Computed values

r²SCAN gives Rb2Li2ZrS4 [#12] an atomic volume of 22.9 Å³ per atom.
r2SCAN+rVV10 gives C18H38Cl4CrO4Zn2 [#2] an atomic volume of 9.2 Å³ per atom.
r²SCAN gives Hf5FeCo4 [P4/mmm] an atomic volume of 15.8 Å³ per atom.
r²SCAN predicts that BaAu4Sn [#63] has an atomic volume of 25.4 Å³ per atom.
r2SCAN+U+rVV10 predicts that MoBr2Cl3 [#2] has an atomic volume of 26.7 Å³ per atom.
r²SCAN predicts that LaMgAu4Zn2 [#166] has an atomic volume of 19.5 Å³ per atom.
r²SCAN predicts that Ba2Mg4InSn3 [#115] has an atomic volume of 29.2 Å³ per atom.
r²SCAN predicts that Ti2Fe3Al [#194] has an atomic volume of 13.5 Å³ per atom.
r²SCAN gives Ca2AgCoN2 [#47] an atomic volume of 16.1 Å³ per atom.
r²SCAN gives RbIr2F11 [#72] an atomic volume of 18.3 Å³ per atom.
r2SCAN+U gives BiNi2SbO6 [#146] an atomic volume of 11.9 Å³ per atom.
r²SCAN gives Cr4Al3 [I4/mmm] an atomic volume of 13.5 Å³ per atom.
As measured, C5H6O3 (P212121) has a volume of 9.58 Å³/atom (240 K, diffraction). r2SCAN+rVV10 predicts that C5H6O3 [P212121] has an atomic volume of 8.6 Å³ per atom.
Experimentally, RbNTeO3F4 (P1) has a volume of 16.37 Å³/atom (diffraction). r²SCAN gives RbNTeO3F4 [#2] an atomic volume of 15.7 Å³ per atom.
r2SCAN+rVV10 predicts that Tl3InCl6 [#84] has an atomic volume of 27.3 Å³ per atom.
r2SCAN+U predicts that Ba3Ti2MoO9 [#12] has an atomic volume of 13.1 Å³ per atom.
r²SCAN gives Ca2PuO5 [#15] an atomic volume of 15.0 Å³ per atom.
r²SCAN gives Ca3Cu4Ga2 [C2/m] an atomic volume of 19.7 Å³ per atom.
r2SCAN+rVV10 predicts that C10H13N5OS [C2] has an atomic volume of 9.0 Å³ per atom.
r²SCAN predicts that MgZrAg2 [#225] has an atomic volume of 18.9 Å³ per atom.
r²SCAN predicts that Nb4Sn3 [I4/mmm] has an atomic volume of 19.6 Å³ per atom.
r²SCAN predicts that Cr2C [P-31m] has an atomic volume of 10.4 Å³ per atom.
r²SCAN gives Ca5CdO6 [#12] an atomic volume of 13.6 Å³ per atom.
r²SCAN gives Ca2LaIr9 [#166] an atomic volume of 17.9 Å³ per atom.